Simulation summary

- GaZn2Y3 (space group P-3m1, #164): GGA-PBEsol average volume per atom 22 Å^3/atom
- YHfTiRh3 (space group I4/mmm): r²SCAN average volume per atom 17 Å^3/atom
- americium phosphide (space group Fm-3m, #225): LDA average volume per atom 22 Å^3/atom [observed: volume 23.29 Å³/atom (diffraction)]
- Cu2SiO3 (space group Cmc21, #36): GGA-PBEsol (remark: doubtful: it relaxed to a cell whose proportions differ from the given one's by over 8%) average volume per atom 12 Å^3/atom